DFT results

formula	space group	system	method	remark	net magnetic moment [μB/atom]	experiment
NiBr2	-	ultrathin sheet, two layers, parallel, Br over Ni	PBE+D3(BJ)	-	0.7	-
CoCu	P4/mmm	3 + 3 superlattice	LDA (VWN)	-	0.8	-
Fe2Pt4CuNi	P4/mmm	1 + 1 superlattice	r²SCAN	not the ground state	1.2	-
Y2MnNiCo2	Pmma	1 + 1 superlattice	RPBE	-	0.5	-
MnCoPtNi	P4/mmm	-	PBE	-	1.3	-
Ni	Fm-3m	-	PBE	-	0.6	saturation moment per atom = 0.616 μB (fcc, ground state, T = 0)
Fe2MnCoB4	Pm	1 + 1 superlattice	PBEsol	-	0.5	-
FeB	Cmcm	-	r²SCAN	-	0.9	FeB (Pnma): net moment = 0.55 μB/atom (from magnetic isotherms, on a polycrystal)